| Crystal | Space group | System | Method | Atomic volume [Å^3/atom] | lab value |
|---|---|---|---|---|---|
| HfZrSi2As2 | P4mm | - | vdW-DF-cx | 17.7 | - |
| AgLiNaSb | F-43m, no. 216 | - | B1WC | 19.4 | - |
| CsNa2Bi | Pmmn | at 6 GPa | r2SCAN+SOC | 27.7 | - |
| rock-salt ScN | Fm-3m, no. 225 | - | r2SCAN | 11.5 | volume 11.39 Å³/atom (diffraction) |